First-principles data

With r²SCAN, we obtain for Ta<sub>4</sub>Co<sub>7</sub>Ag in R-3m (-2% uniaxial strain along [1-100]) a D(E) averaged from about 0.4 eV below to about 0.4 eV above E<sub>F</sub> of 1.037 states/eV per atom, a spin polarization near the Fermi level of -1.54 %, a highest spin magnetic moment among all atomic sites of 1.655 μ_B, a strain energy per atom of 3.601 meV/atom and a uniaxial normal stress (compression negative) of -4.609 GPa.

With vdW-DF-cx, we obtain for Sr2NiWO6 in I4/m (-2% uniaxial strain along [001]) a magnetization M of 0.20 μB/atom.

Calculations on LiNbPtZn in F-43m with HSE yield a Poisson's ratio (Voigt–Reuss–Hill average) of 0.285, an aggregate compressional wave velocity V<sub>P</sub> of 5.133 km s⁻¹, a polycrystalline transverse sound velocity of 2.813 km s⁻¹ and a Debye temperature derived from elastic moduli of 383.1 K.

With DFT-LDA, we obtain for Fe<sub>2</sub>AlB<sub>2</sub> in Cmmm (spins parallel) a magnetization M of 0.42 μB/atom. Experimentally, Fe2AlB2 (orthorhombic Fe2AlB2 type, Cmmm) has a saturation moment per atom of 0.5 μB (powder, SQUID magnetometry).

With PBEsol+SOC, we obtain for EuI<sub>2</sub> in Pnma a highest spin magnetic moment among all atomic sites of 6.655 μ_B and a largest absolute orbital contribution to an atom's magnetic moment of 0.037 μ_B.

With EAM (force field), we obtain for Pt in Fm-3m a mean atomic volume of 15.1 A^3/atom. Experimentally, it has a volume of 15.08 Å³/atom (diffraction).

Calculations on La<sub>3</sub>Co<sub>2</sub>NiSn<sub>3</sub> in P-62m with r²SCAN yield an enthalpy of formation of -0.44 eV per atom.

With TASK, we obtain for Nb2WSi3C6 in P3m1 a calculated band-gap energy of 0.00 eV.